Calculations on the (001) surface plane of rutile-type zirconia (P4₂/mnm, tetragonal) (6.5 Å film) with PBEsol yield a conduction band minimum below the vacuum level of 2.55 eV. In experiments on ZrO2 (phase not stated), the electron affinity is 2.07 eV.
Calculations on a (11-20) film of AlBN2 (about 7 Å thick ({110} on the underlying cubic axes)) with HSE03 yield a conduction band minimum below the vacuum level of 2.47 eV.
With HSE06@PBE, we obtain for the (110) surface plane of low-cristobalite gallium phosphate (9.9 Å film) a conduction band minimum below the vacuum level of 3.65 eV.
With HSE06, we obtain for a free-standing 2D crystal of tetragonal copper indium telluride (CuInTe₂) (P-4m2, tetragonal) (5 layers) a conduction band minimum below the vacuum level of 3.89 eV.
Calculations on a free-standing 2D crystal of HfSSe with PBE yield a conduction band minimum below the vacuum level of 4.97 eV.
Calculations on a (001) slab of gallium nitride (GaN) (about 8 Å thick) with r2SCAN yield a conduction band minimum below the vacuum level of 4.10 eV.
With PBE0@PBE, we obtain for the (001) surface plane of cubic lithium hydride (LiH) (Fm-3m, cubic) (16.1 Å film) a conduction band minimum below the vacuum level of 1.17 eV.
Calculations on the (110) surface plane of orthorhombic tridymite (silica) (C222₁, orthorhombic) (13.2 Å film) with PBE yield a conduction band minimum below the vacuum level of 4.87 eV. Measurements on SiO2 (phase not stated) find an electron affinity of 0.9 eV.
Calculations on the (11-20) surface of Al5PAs4 (R3m) (6.0 Å film) with WC yield a conduction band minimum below the vacuum level of 5.09 eV.
Calculations on the (100) surface plane of tetragonal ordered CdS₀.₆Se₀.₄ (I-4m2, tetragonal) (4.2 Å film) with PBEsol yield a conduction band minimum below the vacuum level of 3.86 eV.
With HSEsol, we obtain for a free-standing 2D crystal of Zr₂SSe₂Te a conduction band minimum below the vacuum level of 4.91 eV.
Calculations on a free-standing 2D crystal of boron nitride (BN) with HSE06 yield a conduction band minimum below the vacuum level of 0.95 eV.
Calculations on the (100) surface plane of tetragonal ordered Sn₀.₅Si₀.₅O₂ (P-42₁m, tetragonal) (4.5 Å film) with LDA yield a conduction band minimum below the vacuum level of 5.57 eV.
Calculations on a (110) slab of lithium zinc phosphide (LiZnP) (about 8 Å thick) with HSE06@PBE yield a conduction band minimum below the vacuum level of 2.51 eV.
With r2SCAN, we obtain for the (100) surface plane of tetragonal GaAl₂As₃ (I-4m2, tetragonal) (4.0 Å film) a conduction band minimum below the vacuum level of 3.68 eV.
Calculations on the (100) surface plane of cristobalite-type germanium dioxide (P4₁2₁2, tetragonal) (7.4 Å film) with PBE yield a conduction band minimum below the vacuum level of 5.12 eV.
Calculations on a free-standing 2D crystal of monoclinic In₂Ga₂SSe₃ (Cm, monoclinic) (1 layer) with r2SCAN (remark: doubtful) yield a conduction band minimum below the vacuum level of 4.26 eV.
Calculations on a free-standing 2D crystal of monoclinic AsPS₃ (P2₁/c, monoclinic) (2 layers) with HSE06@PBE yield a conduction band minimum below the vacuum level of 3.56 eV.
With HSE06@PBE, we obtain for the (010) surface plane of demicheleite-(I) (bismuth sulfoiodide) (Pnma, orthorhombic) (4.2 Å film) a conduction band minimum below the vacuum level of 3.85 eV. Measurements on BiSI (Pnma) find an electron affinity of 4.3 eV (film, nanostructure, UPS ionisation energy minus optical gap).
Calculations on the (11-20) surface plane of CuPt-ordered Ga₀.₅In₀.₅As (8.3 Å film) with HSE06 yield a conduction band minimum below the vacuum level of 3.62 eV.
With PBE+D3(BJ), we obtain for a free-standing 2D crystal of orthorhombic antimony selenide (Sb₂Se₃) (Pnma, orthorhombic) (1 layer) a conduction band minimum below the vacuum level of 4.36 eV. In the lab, Sb2Se3 (Pnma) shows an electron affinity of 4.15 eV.
With PBEsol, we obtain for a Ga(Bi) center (site 2 of 4) in a sheet of ordered Bi₂S₀.₅Se₂.₅ (1 in 8) a conduction band minimum below the vacuum level of 4.94 eV.
With r2SCAN, we obtain for a free-standing 2D crystal of monoclinic GeSSe (P2/m, monoclinic) (3 layers) a conduction band minimum below the vacuum level of 5.83 eV.
Calculations on the (001) surface of CaZnF4 (I41/a) (8.2 Å film) with HSE06@PBE yield a conduction band minimum below the vacuum level of 2.75 eV.
Calculations on a free-standing 2D crystal of triclinic PdPtTe₄O₁₀ (P-1, triclinic) (1 layer) with rVV10 yield a conduction band minimum below the vacuum level of 4.15 eV.
With HSE06@PBE, we obtain for the (010) surface of Pb2Bi2Te5 (Cm) (12.7 Å film) a conduction band minimum below the vacuum level of 3.75 eV.
With WC, we obtain for the (11-20) surface plane of rhombohedral Al₂CTe (R3m, rhombohedral) (9.1 Å film) a conduction band minimum below the vacuum level of 3.88 eV.
Calculations on the (001) surface plane of monoclinic ordered Hf₀.₅Ti₀.₅O₂ (P2₁, monoclinic) (15.2 Å film) with PBEsol yield a conduction band minimum below the vacuum level of 1.69 eV.
Calculations on the (100) surface plane of monoclinic GeSi₂ (C2/m, monoclinic) (17.5 Å film, hydrogen-capped) with optB88-vdW yield a conduction band minimum below the vacuum level of 3.88 eV.
With PBE, we obtain for the (110) surface plane of zinc-blende ZnTe (12.9 Å film) a conduction band minimum below the vacuum level of 3.37 eV. As measured, ZnTe (zincblende, F-43m) has an electron affinity of 3.53 eV (300 K).
With PBE, we obtain for the (11-20) surface plane of rhombohedral InBP₂ (R3m, rhombohedral) (5.5 Å film) a conduction band minimum below the vacuum level of 4.13 eV.
With PBEsol, we obtain for a (001) film of LiBr (about 14 Å thick, with Cu for the outermost Li) a conduction band minimum below the vacuum level of 4.11 eV.